First-principles data

Within CHGNet 0.3.0+D3(BJ) (machine-learned potential), TiZrSr2O6 (P4/mmm, tetragonal) is found to have a volume of 13 Å³/atom.
Within DFT-PBEsol, CaLiHSiO4 (P21, monoclinic) is found to have a volume of 11 Å³/atom.
Measurements on LiF (Fm-3m) find a volume of 8.17 Å³/atom (diffraction). lithium fluoride (Fm-3m, cubic) was studied in optB88-vdW, where its volume equals 8 Å³/atom.
ordered Ge0.25Si0.75 (P3m1, trigonal) was studied in DFT (LDA), where its volume equals 20 Å³/atom.